{"formula": "Li₂MgMnF₆", "sg": "R3", "xc": "r2SCAN", "largest single-site spin moment (m_max) [μ_B]": 4.399}
{"formula": "full-Heusler TiFe₂Si(110) surface", "case": "4.0 Å slab", "xc": "LDA", "largest single-site spin moment (m_max) [μ_B]": 0.894}
{"formula": "LiFeAl₂O₆", "sg": "C2/m", "xc": "r2SCAN", "remark": "not the ground state", "largest single-site spin moment (m_max) [μ_B]": 2.568}
{"formula": "In₂GaAl₄P₇", "sg": "Imm2", "case": "neutral indium-site vacancy, periodic cell with 28 atoms", "xc": "vdW-DF-C09", "largest single-site spin moment (m_max) [μ_B]": 0.502}
{"formula": "CoAg₂Cu", "sg": "Pmm2", "xc": "r²SCAN+rVV10", "remark": "doubtful: the run may have ended in a false, metastable or unconverged electronic or spin state", "largest single-site spin moment (m_max) [μ_B]": 2.065}
{"formula": "Sr₂Mn₂SnO₈(110) surface", "sg": "C2/m", "case": "10.4 Å slab", "xc": "r²SCAN+rVV10", "largest single-site spin moment (m_max) [μ_B]": 2.606}
{"formula": "PdFeCl₄", "sg": "I4̄", "xc": "PBEsol+SOC", "largest single-site spin moment (m_max) [μ_B]": 3.487, "maximum on-site orbital magnetic moment (absolute value) [μ_B]": 0.067}
{"formula": "CoC₄N₂H₄Cl₂", "sg": "Cmmm", "xc": "r²SCAN+rVV10", "largest single-site spin moment (m_max) [μ_B]": 2.594}
{"formula": "WMo₂VTe₈", "sg": "P6̄m2", "xc": "vdW-DF2", "remark": "doubtful: the moment doesn't fit the electron count, so bands are partly filled on this k-mesh", "largest single-site spin moment (m_max) [μ_B]": 0.951}
{"formula": "Sr₂RhCuO₆", "case": "film with its surfaces parallel to the (100) planes, ~10 Å thick, outermost O replaced by C", "xc": "LDA", "largest single-site spin moment (m_max) [μ_B]": 0.893}
{"formula": "MnAs₂F₁₂", "case": "free-standing 2D crystal", "xc": "PBEsol", "largest single-site spin moment (m_max) [μ_B]": 4.346}
{"formula": "Mg₂NiO₃", "sg": "P3̄m1", "xc": "PBEsol+U", "largest single-site spin moment (m_max) [μ_B]": 1.769}
{"formula": "Ca₈Al₁₁NiO₂₆", "sg": "P4̄", "xc": "PBEsol", "largest single-site spin moment (m_max) [μ_B]": 1.827}
{"formula": "MgGd₃AlS₇", "sg": "P6₃", "xc": "PBEsol", "largest single-site spin moment (m_max) [μ_B]": 6.925}
{"formula": "InCrO3", "sg": "R-3", "expt.": "InCrO3 (Pnma): ordered moment = 2.5 μB (for Cr, 1.5 K, neutron powder diffraction)", "xc": "PBEsol", "largest single-site spin moment (m_max) [μ_B]": 2.522}
{"formula": "MnSnSe₄", "sg": "C2/m", "case": "free-standing 2D crystal, 1-layer slab", "xc": "r2SCAN", "largest single-site spin moment (m_max) [μ_B]": 3.379}
{"formula": "Ba₂RuInO₆", "sg": "Fm3̄m", "xc": "r²SCAN+rVV10", "remark": "not the ground state", "largest single-site spin moment (m_max) [μ_B]": 1.751}
{"formula": "L12 CrPt3", "sg": "Pm-3m", "case": "(311) surface, 4.7 Å film", "xc": "PBEsol", "remark": "doubtful: the result may have an error that comes from the set-up or the analysis", "largest single-site spin moment (m_max) [μ_B]": 2.614}
{"formula": "Cs2NiCl5", "sg": "I4mm", "case": "(100) surface, 10.8 Å film", "xc": "r²SCAN+rVV10", "largest single-site spin moment (m_max) [μ_B]": 0.862}
{"formula": "Co₂Se₃", "case": "film with its surfaces parallel to the (0001) planes, ~10 Å thick, outermost Co replaced by Fe", "xc": "PBEsol", "remark": "doubtful: a label or description may not fit the structure that was computed", "largest single-site spin moment (m_max) [μ_B]": 1.166}
{"formula": "Sr₄TiCoO₈", "sg": "Cmmm", "xc": "SOGGA", "largest single-site spin moment (m_max) [μ_B]": 0.701}
{"formula": "MgFeF₄", "sg": "C2/c", "xc": "PBEsol", "largest single-site spin moment (m_max) [μ_B]": 3.495}
{"formula": "CaV₂O₅", "sg": "Pmmn", "xc": "LDA", "largest single-site spin moment (m_max) [μ_B]": 0.856}
{"formula": "Ga₄VO₈", "sg": "C2/m", "xc": "LDA", "largest single-site spin moment (m_max) [μ_B]": 0.953}